{"compound": "cubic aluminum antimonide", "method": "r2SCAN+D3(BJ)-ATM+SOC", "calculated bandgap energy [eV]": 1.29, "experiment": "band gap = 1.6 eV (sphalerite, 298 K)"}
{"compound": "ordered Sn0.375Si0.625", "space_group": "P-43m, cubic", "method": "DFT (r2SCAN)", "calculated bandgap energy [eV]": 0.70}
{"compound": "Ge2Bi2SeTe4", "space_group": "Cm, monoclinic", "system": "+1% biaxial strain parallel to (001)", "method": "HSE06@PBE", "remark": "doubtful: the k-points may have missed a band edge, or a crossing of bands", "calculated bandgap energy [eV]": 0.56}
{"compound": "rhombohedral lanthanum aluminum oxide", "space_group": "R-3c, rhombohedral", "method": "DFT-LDA", "calculated bandgap energy [eV]": 3.90, "experiment": "band gap = 5.6 eV (single crystal, optical measurement)"}
{"compound": "ordered Sn0.25Si0.25Ge0.5", "space_group": "P-4m2, tetragonal", "method": "PW91", "remark": "doubtful: the gap is so narrow that the bands may be crossed or inverted", "calculated bandgap energy [eV]": 0.09}
{"compound": "ordered W0.5Mo0.5Te2", "system": "ultrathin sheet", "method": "HSEsol", "calculated bandgap energy [eV]": 1.53}
{"compound": "calcium nitride fluoride", "space_group": "P-3m1, trigonal", "method": "GLLB-SC", "calculated bandgap energy [eV]": 4.06}
{"compound": "hexagonal molybdenum phosphide", "system": "-1% biaxial strain parallel to (0001)", "method": "revPBE", "calculated bandgap energy [eV]": 0.00, "experiment": "unstrained MoP (P-6m2): band gap = 0 eV (a metal, no gap)"}
{"compound": "Ba2MgCl4I2", "space_group": "I4/mmm", "method": "HSE06@PBE", "calculated bandgap energy [eV]": 4.66}
{"compound": "rock-salt InN", "space_group": "Fm-3m", "method": "DFT (PBEsol)", "remark": "doubtful: the gap is so narrow that the bands may be crossed or inverted", "calculated bandgap energy [eV]": 0.03, "experiment": "InN (wurtzite, P63mc): band gap = 0.7 eV (298 K, approximate)"}
{"compound": "CsRbSnI6", "space_group": "F-43m, cubic", "system": "+2.25% [111] uniaxial strain, lateral dimensions fixed", "method": "DFT (PBE)", "calculated bandgap energy [eV]": 0.18}
{"compound": "rutile hafnium dioxide", "method": "HSE03", "calculated bandgap energy [eV]": 5.28, "experiment": "HfO2 (amorphous): band gap = 5.7 eV (electron energy loss spectroscopy)"}
{"compound": "ordered InSb0.75P0.25", "space_group": "P-43m, cubic", "method": "DFT (r2SCAN)", "remark": "doubtful: the gap is so narrow that the bands may be crossed or inverted", "calculated bandgap energy [eV]": 0.12}
{"compound": "aluminium selenide", "space_group": "R3, rhombohedral", "method": "HSE03", "calculated bandgap energy [eV]": 1.92, "experiment": "Al2Se3 (defect wurtzite, P63mc): band gap = 3.1 eV (300 K)"}
{"compound": "Li6NCl3", "space_group": "I4/m", "system": "on the lattice of Li6NBr3", "method": "HSE06@PBE", "calculated bandgap energy [eV]": 3.29}
{"compound": "CdGeAs2", "space_group": "Fdd2", "method": "DFT-LDA", "calculated bandgap energy [eV]": 0.00, "experiment": "CdGeAs2 (I-42d): band gap = 0.53 eV"}
{"compound": "ordered In0.25Ga0.75P", "space_group": "R3m, rhombohedral", "system": "+3% biaxial strain parallel to (0001)", "method": "hybrid DFT (HSE06)", "calculated bandgap energy [eV]": 1.55}
{"compound": "MgGeI4", "system": "ultrathin sheet, using the CdGeI4 cell parameters", "method": "hybrid DFT (HSE06)", "calculated bandgap energy [eV]": 3.15}
{"compound": "Ga3Al3As5Sb", "space_group": "P3m1, trigonal", "system": "-1% biaxial strain parallel to (0001)", "method": "DFT (PBEsol)", "calculated bandgap energy [eV]": 0.00}
{"compound": "ordered Hf0.5Zr0.5Cl4", "space_group": "P2, monoclinic", "method": "DFT-LDA", "calculated bandgap energy [eV]": 3.50}
{"compound": "Hg2STe", "space_group": "P3m1", "system": "-1% biaxial strain in the (0001) plane", "method": "DFT (PBEsol)", "calculated bandgap energy [eV]": 0.00}
{"compound": "InScZnO4", "space_group": "R3m, rhombohedral", "method": "DFT (PBEsol)", "calculated bandgap energy [eV]": 1.83}
{"compound": "Bi2S3", "space_group": "Pnma", "system": "on the lattice of Bi2Se3", "method": "HSE03", "calculated bandgap energy [eV]": 1.85, "experiment": "unstrained Bi2S3 (phase not stated): band gap = 1.3 eV (direct, approximate)"}
{"compound": "zirconium trialuminide", "space_group": "Pm-3m, cubic", "system": "using the RhAl3 cell parameters", "method": "WC", "calculated bandgap energy [eV]": 0.00, "experiment": "unstrained ZrAl3 (tetragonal, I4/mmm): band gap = 0 eV (a metal, no gap)"}